Simulation summary

[DFT-HSE06] Ca4PtAu, (001) film, around 11 Å in thickness, indices relative to the ordered structure's axes, outermost Ca exchanged for Eu: average DOS within approximately ±0.2 eV of the Fermi level = 0.512 states/eV per atom, spin polarisation near the Fermi level = 6.24 %, largest atomic spin magnetic moment = 6.976 μB
[r²SCAN+D3(BJ)] HfSn2S2Se4 (C2/m): electron effective mass m* = 0.69 m₀
[AM05] LiCa4B3N6 (Im-3m, cubic): theoretical maximum bandgap in the neighbourhood of the Fermi energy = 2.210 eV, theoretical highest occupied to lowest unoccupied eigenvalue gap = 2.210 eV
[MS-PBEl] LaSc2Ni (P4/mmm), Co substituting for Ni, 1 in 8 (remark: doubtful: it includes the strain energy of another functional's geometry): ΔE_sub = 0.31 eV
[DFT-r2SCAN] Pt4Pd5Zn4 (I4/m, tetragonal), (110) facet, film thickness 20.5 Å: WF = 4.95 eV
[PBEsol+DMFT] VPd3 (P63/mmc, hexagonal), (0001) facet, film thickness 8.8 Å: largest screened d-shell local moment in the paramagnetic phase = 2.222 μB, max. instantaneous d moment = 2.743 μB
[optB88-vdW] HfTiFeIr (F-43m, cubic): average DOS within approximately ±0.4 eV of the Fermi level = 0.677 states/eV per atom, spin polarisation near the Fermi level = 39.13 %, largest atomic spin magnetic moment = 1.212 μB
[DFT-HSE06] Mg2AsP7 (P1): theoretical VBM–CBM gap = 1.09 eV
[HISS] SiSe (Cmc21): theoretical lowest direct bandgap = 1.393 eV, directional harmonic mean hole mass ⟨1/m_h*⟩⁻¹ = 0.719 m₀
[HSE12] VWO5 (P1, triclinic): magnetic moment = 0.14 μ_B/atom
[DD-r²SCANH] Bi2Se3O10 (C2/c, monoclinic), Zn_Se defect (4-fold site), 1 out of 6: theoretical maximum bandgap in the neighbourhood of the Fermi energy = 3.052 eV, theoretical highest occupied to lowest unoccupied eigenvalue gap = 1.606 eV
[DFT-HSE06] Y6As2P3Bi (C2, monoclinic): average DOS within approximately ±0.4 eV of the Fermi level = 0.080 states/eV per atom
[DFT-HSE06] NaCuZrTe3 (Pnma, orthorhombic), (100) facet, film thickness 14.7 Å: theoretical lowest direct bandgap = 0.586 eV
[DFT-HSE06] MgZnBi, sheet: theoretical highest occupied to lowest unoccupied eigenvalue gap = 0.000 eV
[DFT (LDA)] Ga3Se2S (P3m1, trigonal): theoretical maximum bandgap in the neighbourhood of the Fermi energy = 0.908 eV, theoretical highest occupied to lowest unoccupied eigenvalue gap = 0.908 eV
[DFT-PBEsol] La3TiAlS7 (P63): enthalpy of formation = -1.90 eV atom⁻¹
[DFT-r2SCAN] Hg2ZnO3 (Cmc21, orthorhombic), V_O^0 defect (2-fold site), 36-atom simulation cell, with respect to the elemental phases: E_f = 1.71 eV
[BEEF-vdW] fluorite-type CoSi2 (Fm-3m, cubic), In_Co defect, 1 out of 16: ΔE_sub = 4.06 eV
[DFT-PBEsol] InGaTe3 (C2), (100) surface, 12.8 Å film: surface energy γ = 0.30 J m-2
[r²SCAN+D3(BJ)-ATM] Cd2CuP2O8 (P-1, triclinic), (001) facet, film thickness 13.0 Å: electron affinity (EA) = 4.85 eV
[DFT-r2SCAN] In5PAsSb3 (Imm2), neutral In vacancy (site 4 of 5), 30-atom cell: theoretical highest occupied to lowest unoccupied eigenvalue gap = 0.000 eV
[MACE-MPA-0 (machine-learned potential)] ordered In0.5GaAl0.5NP (P1, triclinic): cell volume per atom = 16.6 Å3/atom
[DFT-r2SCAN] IrPt2Sn4 (R-3m, rhombohedral), (11-20) facet, film thickness 10.6 Å: surface energy γ = 1.08 J m-2
[PBEsol+DMFT] MoNi14Ga (P4/mmm), Pt substituting for Ni (site 1 of 5), 1 in 28: largest screened d-shell local moment in the paramagnetic phase = 0.420 μB, max. instantaneous d moment = 1.792 μB
[DFT-PBEsol] RbNa2Bi (Fm-3m, cubic), (110) facet, film thickness 16.9 Å: surface energy γ = 0.31 J m-2
[evGW0@PBEsol] Bi2Se2Te (R3m, rhombohedral): theoretical VBM–CBM gap = 0.66 eV; vs experimental value: Bi2Se2Te (alloy, R-3m): band gap = 0.25 eV (ARPES at 10-80 K)
[r²SCAN+D3(BJ)] Hf3Ti2Se9Te (P3m1), neutral Ti vacancy (next to 6 Se), 45-atom cell: average DOS within approximately ±0.4 eV of the Fermi level = 0.211 states/eV per atom
[DFT-HSE06] GdNbO4 (I41/a), (001) surface, 11.0 Å film: magnetic moment = 1.17 μ_B/atom
[PET-OMat-S (machine-learned potential)] ordered Cd0.75Zn0.25Se0.75Te0.25 (Pm, monoclinic), Hg_Zn defect, 1 out of 4: ΔE_sub = 0.91 eV
[HISS] double perovskite LiLa2NbO6, (010) facet, film thickness 11.5 Å: theoretical VBM–CBM gap = 5.52 eV
[DFT-PBEsol] layered hexagonal MgMoN2, Fe_Mo defect, 1 out of 8: net spin magnetic moment per cell = 2.041 μB, largest atomic spin magnetic moment = 1.913 μB
[PET-OMAD-S+D3(BJ) (machine-learned potential)] W2MoSe2S2Te2 (Cm): bulk modulus B = 74 GPa